Calculated properties

Task: estimate the HISS result for VPd3 in Pm-3m (+0.75% uniaxial strain along [111]) (remark: not the ground state; doubtful).
Answer: volume 15 Å³ per atom
Experiment gives unstrained VPd3 (I4/mmm) a volume of 14.34 Å³/atom (diffraction).

Q: What does AM05 give for LaGaSe2 (lanthanum gallium selenide) in P21 (at 1 GPa)?
A: The volume is 24 Å³ per atom.

Q: What does mBEEF give for ordered Sc0.25Ga0.25Al0.5N in Pmm2 (+2% biaxial strain in the (001) plane)?
A: The volume is 12 Å³ per atom.

Q: What does DFT-PBEsol give for TaCr2C2N in Amm2?
A: The volume is 9 Å³ per atom.

Q: What does MACE-MPA-0 (machine-learned potential) give for Sr2Cu2ZnO2S2 in I4/mmm?
A: The volume is 16 Å³ per atom.

Q: What does DFT-r2SCAN give for L12 Pt3Ag in Pm-3m?
A: The volume is 16 Å³ per atom.
As measured, it has a volume of 14.83 Å³/atom (diffraction).

Task: estimate the DFT-PBEsol result for lead diselenide (PbSe2) in Pa-3.
Answer: volume 30 Å³ per atom

Task: estimate the DFT-PBEsol result for RaMgPH in P3m1 (+1% biaxial strain in the (0001) plane).
Answer: volume 22 Å³ per atom